DFT results

formula & space group & system & functional & remark & theoretical band gap [eV] & observed \\
\hline
Hg4CdSe4Te & Imm2 & on the lattice of Hg4ZnSe4Te & optPBE-vdW & - & 0.00 & - \\
Y$_2$Zr$_2$S$_7$ & #227 & - & r2SCAN & - & 1.14 & - \\
Lu & P63/mmc & -1.5% uniaxial strain along [11-20] & PBEsol & - & 0.00 & unstrained Lu (P63/mmc): band gap = 0 eV (a metal, no gap) \\
LaNiRuGe$_2$ & #129 & - & r2SCAN & - & 0.00 & - \\
CI$_3$F & #62 & at 4.5 GPa & HSE06+D3(BJ) & - & 2.58 & - \\
LiNbO3-type ZnTiO$_3$ & - & - & HSE06 & - & 4.61 & ZnTiO3 (R-3): band gap = 3.06 eV \\
CaBrCl & #65 & - & HSE06@PBE & - & 6.34 & - \\
ordered Cd$_{0.6}$Zn$_{0.4}$Te & #160 & - & WC & - & 0.75 & Cd0.6Zn0.4Te (alloy, F-43m): band gap = 1.84 eV (film, 4.5 K, exciton photoluminescence plus binding energy) \\
KHSe & Cc & - & B3PW91 & - & 4.16 & - \\
Sn4ZnSeTe4 & R3m & on the lattice of Pb4ZnSeTe4 & HSEsol & doubtful: a control may not isolate what it is meant to, or may not be quite as described & 0.42 & - \\
B$_6$PBi$_3$Sb$_2$ & #156 & +0.8% uniaxial strain along [1-100] & vdW-DF2 & - & 0.00 & - \\
LiOsP$_2$O$_6$ & #160 & - & r2SCAN & - & 0.71 & - \\